Computed values

DFT-PBEsol gives HfZrRu2Sb2 (space group P-4m2) (+2.4% axial strain in the [110] direction) a density of states N(E) averaged over approximately E_F ± 0.2 eV of 1.312 states/eV per atom, a strain energy of 5.328 meV per atom and a stress along the uniaxial loading direction (positive for tension) of 3.469 GPa. r²SCAN+rVV10 predicts that ZrAu (space group Cmcm) has a density of states N(E) averaged over approximately E_F ± 0.2 eV of 1.048 states/eV per atom and an average electron speed at the Fermi level of 2.585 10⁵ m/s. revTPSS gives MgTi2Pt2 (space group Immm) (keeping the MgSc2Pt2 lattice) a density of states N(E) averaged over approximately E_F ± 0.2 eV of 1.026 states/eV per atom, a spin polarisation of the electronic states near the Fermi level of 21.78 % and a maximum atom-resolved spin moment of 0.399 Bohr magnetons. r²SCAN+SOC gives CsCl-type TiCo (+2.25% [001]/[110] shear strain) a density of states N(E) averaged over approximately E_F ± 0.2 eV of 0.602 states/eV per atom, a maximum atom-resolved spin moment of 1.366 Bohr magnetons and a largest single-atom μ_orb (magnitude) of 0.039 Bohr magnetons. hybrid DFT (HSE06) predicts that MgScSe2 (space group P4/mmm) has a density of states N(E) averaged over approximately E_F ± 0.2 eV of 0.331 states/eV per atom and an average electron speed at the Fermi level of 7.166 10⁵ m/s. SCAN predicts that Si2Te (space group Cmcm) (pressurized to 8 GPa) has a density of states N(E) averaged over approximately E_F ± 0.2 eV of 0.208 states/eV per atom. M06-SX gives Ta2WIr (space group Fm-3m) a density of states N(E) averaged over approximately E_F ± 0.2 eV of 0.482 states/eV per atom and an average electron speed at the Fermi level of 6.399 10⁵ m/s. DFT (LDA) gives FeRh3Al2 (space group P4/mmm) a density of states N(E) averaged over approximately E_F ± 0.2 eV of 0.546 states/eV per atom, a spin polarisation of the electronic states near the Fermi level of -64.21 % and a maximum atom-resolved spin moment of 3.025 Bohr magnetons. PBEsol+SOC predicts that hexagonal MnCoGe (space group P63/mmc) has a density of states N(E) averaged over approximately E_F ± 0.2 eV of 0.832 states/eV per atom, a maximum atom-resolved spin moment of 2.893 Bohr magnetons and a largest single-atom μ_orb (magnitude) of 0.020 Bohr magnetons. In experiments on it, the ordered moment is 2.4 μB (hexagonal Ni2In-type, for Mn, NMR). SCAN gives HfNi3Zn4 (space group I4/mmm) (keeping the HfTi3Zn4 lattice) a density of states N(E) averaged over approximately E_F ± 0.2 eV of 0.813 states/eV per atom, a spin polarisation of the electronic states near the Fermi level of 32.49 % and a maximum atom-resolved spin moment of 0.555 Bohr magnetons. OFR2 gives Si5C (space group I-4m2) (on the lattice of Ge5C) a density of states N(E) averaged over approximately E_F ± 0.2 eV of 0.028 states/eV per atom. vdW-DF3-opt1 gives Y2Ru3Ni (space group R-3m) a density of states N(E) averaged over approximately E_F ± 0.2 eV of 0.729 states/eV per atom. HSEsol gives ScIr2NiB (space group P4/mmm) a density of states N(E) averaged over approximately E_F ± 0.2 eV of 0.093 states/eV per atom. WC predicts that Zr2Fe2Al (space group Immm) (+3% uniaxial strain along [100]) has a density of states N(E) averaged over approximately E_F ± 0.2 eV of 0.751 states/eV per atom. hybrid DFT (HSE06) gives Nb6Cu3Ag (space group Amm2) (-0.75% biaxial strain in the (010) plane) a density of states N(E) averaged over approximately E_F ± 0.2 eV of 0.446 states/eV per atom, a strain energy of 1.697 meV per atom and a mean in-plane stress σ_∥ (positive = tensile) of -2.380 GPa. hybrid DFT (HSE06) gives HfTaCN (space group Pmma) a density of states N(E) averaged over approximately E_F ± 0.2 eV of 0.179 states/eV per atom. AM05 predicts that Ba2Sr2Zn (space group P4/mmm) has a density of states N(E) averaged over approximately E_F ± 0.2 eV of 1.062 states/eV per atom. DFT (LDA) gives Sr2P (space group I4_1/amd) a density of states N(E) averaged over approximately E_F ± 0.2 eV of 0.800 states/eV per atom. optB86b-vdW predicts that Ti2MoSn (space group P4/mmm) has a density of states N(E) averaged over approximately E_F ± 0.2 eV of 0.622 states/eV per atom and an average electron speed at the Fermi level of 3.081 10⁵ m/s. DFT (LDA) predicts that Hf3Zn (space group P4/mmm) has a density of states N(E) averaged over approximately E_F ± 0.2 eV of 0.951 states/eV per atom and an average electron speed at the Fermi level of 3.383 10⁵ m/s. DFT (r2SCAN) predicts that NbVW (space group I4mm) (keeping the VCrW lattice) has a density of states N(E) averaged over approximately E_F ± 0.2 eV of 0.783 states/eV per atom and an average electron speed at the Fermi level of 5.814 10⁵ m/s. HSE06+D3(BJ) gives PdSnTe4 (space group C2/m) a density of states N(E) averaged over approximately E_F ± 0.2 eV of 0.140 states/eV per atom. DFT (r2SCAN) predicts that Pt2CdZn (space group Pmmm) has a density of states N(E) averaged over approximately E_F ± 0.2 eV of 0.208 states/eV per atom, an average electron speed at the Fermi level of 11.02 10⁵ m/s, an intraband plasma frequency ω_p (isotropic average) of 6.969 eV and a direction-averaged ρλ of 12.57 10⁻¹⁶ Ω m². r²SCAN+SOC predicts that PdPt2Bi2 (space group R-3m) (-1% (0001) biaxial strain) has a density of states N(E) averaged over approximately E_F ± 0.2 eV of 0.444 states/eV per atom, a strain energy of 2.166 meV per atom and a mean in-plane stress σ_∥ (positive = tensile) of -1.614 GPa.